First-principles data

Y₄PtCd in #216 by r2SCAN => Fermi velocity (RMS average) 1.67 10⁵ m/s, plasma frequency along the a axis 1.51 eV, plasma energy along the b direction 1.51 eV, unscreened plasma frequency along c 1.51 eV
Fe₆AlGe (001) in #123 by r2SCAN => surface energy γ 2.06 J/m^2
Co2In3 in C2/m by r2SCAN => transport spin polarisation P_t (negative for minority spin) 0.00 %, smallest principal plasma frequency 1.27 eV, ω_p (maximum over directions) 3.43 eV, resistivity–mean free path product 27.7 10⁻¹⁶ Ω m², ρ × λ (best axis) 17.3 10⁻¹⁶ Ω m², highest ρλ among the transport axes 106.2 10⁻¹⁶ Ω m²
K₂PtO₂ in #71 by perturbation theory (r²SCAN) => ε_∞ (AMSET input) 3.9
chalcopyrite CuBS₂ by HSE06 => 300 K lattice thermal conductivity (LTC) along a from the Peierls–Boltzmann equation using HSE06 10.24 W/mK, HSE06-BTE κ_l ∥ b at room temperature 10.24 W/mK, phonon thermal conductivity along c at room temperature from Boltzmann transport calculations with the HSE06 hybrid functional 12.04 W/mK, phonon mean free path at which the normalized cumulative κ_L reaches 0.5 (BTE with HSE06, T = 300 K) 220.4 nm, orientation-averaged phonon thermal conductivity at room temperature excluding phonon-isotope scattering (BTE with the HSE06 hybrid functional) 11.00 W/mK, four-phonon scattering fraction for heat-carrying phonons at room temperature (BTE, HSE06) 9.0 %
SBTi in #63 by Meep, on r²SCAN with the gap of HSE06 => metalens zone efficiency at 532 nm 58.4 %
ScHfSb in #129 by r2SCAN => V/N 22.8 Å³/atom
pre-perovskite lead titanium oxide in #87 by r2SCAN => bulk modulus 68 GPa; vs lab value: PbTiO3 (P4mm): bulk modulus 81.56 GPa
InSbS₃ in #36 by HSE06+D3 => computed band gap 1.04 eV
CaNb₂O₄ in #60 by r2SCAN => magnetic moment per atom 0.00 μB/atom
Cu2MgSnTe4 in I-42m by r²SCAN+rVV10 => highest AO figure of merit for longitudinal acoustic waves 167.46 10⁻¹⁵ s³/kg, maximum n⁷p²/(ρv) for Brillouin scattering 2830 10⁻⁹ m² s/kg, pressure coefficient of the mean refractive index -36.67 10⁻³ per GPa, maximum stress-optic constant C 35.86 per TPa
Ca₆HfO₈ in #225 by Boltzmann equation in r²SCAN => r2SCAN BTE coherent share of κ_lat at room temperature 4.75 %, κ_L,max/κ_L,min at room temperature (r2SCAN, BTE) 1.00, lattice contribution to the thermal conductivity along the least conducting axis at room temperature, calculated by solving the BTE with the r²SCAN functional 7.53 W/mK, mean relative spectral width of the phonon modes at room temperature from Boltzmann transport theory at the r²SCAN level 1.77 %, Tr(κ_L)/3 (r2SCAN, T = 300 K) 7.53 W/mK
RuGa₂ in #70, temperature: 600, bands: hse06, carriers: holes, doping: 19 by AMSET (r²SCAN's bands fitted to HSE06's, with spin-orbit coupling) => S (AMSET, p = 10¹⁹ cm⁻³, T = 600 K) 205 uV/K, p-type PF_max (AMSET, 600 K) 63.5 μW/(cm K²), p-type PF_max (AMSET, best axis, 600 K) 65.1 μW/(cm K²), AMSET p-type PF_best/PF_worst at 600 K and the optimal doping for the best axis 1.1, peak p-type ZT at 600 K with an assumed lattice thermal conductivity 0.74
Cu2MgSiTe4 in I-42m by MPB, on r²SCAN+rVV10 with the gap of HSE06 => minimum center-to-center spacing of two waveguides at a wavelength of 1310 nm 1025 nm
ZnAlPSe in #160 by DD-r²SCANH with spin-orbit coupling => computed band gap 3.16 eV
Sc4BS3 in Cmmm by r²SCAN with the coupling to phonons => linear specific heat coefficient γ_el (r2SCAN, incl. any SOC correction) 5.31 mJ/(mol K²)
arsenic(V) sulfide (102) in #56 by r2SCAN (remark: perhaps lowered by a distortion) => surface energy γ 0.08 J/m^2
MgZn₄O₅ in #156 by r²SCANh, of the electrons alone, at long wavelengths => birefringence 0.003, RI 1.905
ZrWMo (211) in #74 by r2SCAN => surface energy γ 2.92 J/m^2
KMn₄Se₈ (0001) in #166 by r2SCAN => surface energy γ 0.14 J/m^2
Ag₂GeS₃ in #14 by r²SCAN, at 300 K with vibrations => vibrationally corrected r²SCAN volume at room temperature 22.70 Å³/atom; vs lab value: Ag2GeS3 (Cmc21): volume 22.06 Å³/atom (diffraction)
TlIn5S7 in P21/m by r²SCAN+rVV10 => bulk modulus 50 GPa
Ca2Ga2SiO6(OH)2 in I-42m by BSE on r²SCAN => linear dichroism in O K-edge XAS 0.38 Mb, E_CBM − E_peak for the first O K-edge XANES peak (BSE) -1.2 eV
Hg₃GeO₄ in #1 by r2SCAN => E_form -0.82 eV/atom
Hg4SeS3 in Pmn21 by r²SCAN+rVV10 => bulk modulus 56 GPa
HfSnSe₃ in #62 by r²SCAN+rVV10 => modulus of rigidity (G) 18 GPa, Young's modulus E 44 GPa
La2Ga2Sn3 in C2/m by r2SCAN => magnetic moment per atom 0.00 μB/atom
ZrCuSiAs-type LaZnAsO in #129 by G0W0 with spin-orbit coupling => computed band gap 1.51 eV; vs lab value: band gap 1.5 eV (tetragonal ZrCuSiAs-type, quoted from earlier work)
SrCrTeO₆ in #149 by HSE06 => computed band gap 2.92 eV
Sc₄O in #64 by r²SCAN, from the optical spectrum => intraband plasma frequency 2.21 eV
MnPtSO6 in P-31c by r²SCAN+U => E_form -1.15 eV/atom
tungsten(IV) chloride (10-1) in #12 by r²SCAN+rVV10 => surface energy γ 0.16 J/m^2